First-principles data

## Ru2Cu3 (Immm, No. 71)
r2SCAN results
volume: 13 A^3/atom

## CaMn3Pd2 (P6/mmm, No. 191)
r2SCAN results
volume: 18 A^3/atom

## SrW3 (P-3m1, No. 164)
r2SCAN results
volume: 27 A^3/atom

## MgZrSnO4 (P2_1/c, No. 14)
r2SCAN+rVV10 results
volume: 13 A^3/atom

## CoIr (I4_1/amd, No. 141)
r2SCAN results
volume: 13 A^3/atom

## Be4Ge5Sb6Te (F-43m, No. 216)
r2SCAN results
volume: 25 A^3/atom

## Sn2C (P3m1, No. 156)
r2SCAN results
volume: 28 A^3/atom

## MnFeF6 (C2/c)
r2SCAN+U results
volume: 13 A^3/atom

## Mo9Si (C2/m, No. 12)
r2SCAN results
volume: 15 A^3/atom

## ZrSn2Se6 (P-31m, No. 162)
r2SCAN+rVV10 results
volume: 27 A^3/atom

## Zr2Mn3Si (P6_3/mmc, No. 194)
r2SCAN results
volume: 16 A^3/atom

## AgBi3 (Cmce, No. 64)
r2SCAN+rVV10 results
volume: 28 A^3/atom

## YGa4N5 (Pca21)
r2SCAN results
volume: 12 A^3/atom

## Ti3Nb2Mn5 (P4/nmm, No. 129)
r2SCAN results
volume: 14 A^3/atom

## AgBi2Te4 (P3m1, No. 156)
r2SCAN+rVV10 results
volume: 32 A^3/atom

## AlPSe2S2 (P222)
r2SCAN+rVV10 results
volume: 27 A^3/atom

## α-Ag3VO4
r2SCAN results
volume: 14 A^3/atom
observed: volume 14.58 Å³/atom (100 K, diffraction)

## MnFe2IrB2 (I4_1md, No. 109)
r2SCAN results
volume: 10 A^3/atom

## Rb2PdCr2Te2Se2 (Fmm2, No. 42)
r2SCAN+rVV10 results
volume: 29 A^3/atom

## ZrNb2Fe5 (R3m, No. 160)
r2SCAN results
volume: 14 A^3/atom

## PdAs2O6 (P-31m, No. 162)
HSE06 results
volume: 11 A^3/atom

## Mn4O7 (P-1, No. 2)
r2SCAN+U results
volume: 10 A^3/atom

## Pt9Si (P4/nmm, No. 129)
r2SCAN results
volume: 15 A^3/atom

## mackinawite (FeS) (P4/nmm, No. 129)
r2SCAN results
volume: 19 A^3/atom
observed: volume 17.03 Å³/atom (298 K, diffraction)

## SrSn2Bi2As2 (R-3m, No. 166)
r2SCAN results
volume: 31 A^3/atom

## CuNiCoSnS4 (P2_1, No. 4)
r2SCAN+rVV10 results
volume: 19 A^3/atom

## Lu4O5 (C2/m, No. 12)
r2SCAN results
volume: 15 A^3/atom

## CaB2O4 (P6_3, No. 173)
r2SCAN results
volume: 9 A^3/atom
observed: CaB2O4 (Pccn): volume 10.35 Å³/atom (diffraction)

## CsTlGe2Te3 (P2_13, No. 198)
r2SCAN+rVV10 results
volume: 38 A^3/atom

## CoPdSi (P-62m)
r2SCAN results
volume: 13 A^3/atom

## SnGe2Si (R-3m)
r2SCAN results
volume: 25 A^3/atom

## BaCo4N2 (P-1, No. 2)
r2SCAN results
volume: 14 A^3/atom